Computed values

| formula | symmetry | measured | functional | result |
|---|---|---|---|---|
| pyrite-type NiS2 | Pa-3 | - | r²SCANh | isotropic shear modulus 70.5 GPa; isotropic Young's modulus 169 GPa; isotropic Poisson's ratio 0.195; elastic constant C11 187 GPa; elastic constant C12 44.8 GPa; elastic constant C13 44.8 GPa |
| ErVO4 | I41/amd | C11 256.6 GPa (Brillouin scattering), C12 53 GPa (Brillouin scattering), C13 79 GPa (Brillouin scattering) | vdW-DF-cx | isotropic shear modulus 54.2 GPa; isotropic Young's modulus 145 GPa; isotropic Poisson's ratio 0.334; elastic constant C11 266 GPa; elastic constant C12 53.9 GPa; elastic constant C13 88.6 GPa |
| Mn3O4 | I41/amd | - | r²SCAN+rVV10 | isotropic shear modulus 47.0 GPa; isotropic Young's modulus 128 GPa; isotropic Poisson's ratio 0.358; elastic constant C11 272 GPa; elastic constant C12 94.8 GPa; elastic constant C13 114 GPa |
| cadmium orthosilicate (Cd₂SiO₄) | No. 70 | - | DFT (r2SCAN) | isotropic shear modulus 45.3 GPa; elastic constant C11 197 GPa; elastic constant C12 70.3 GPa; elastic constant C33 285 GPa; elastic constant C66 42.2 GPa |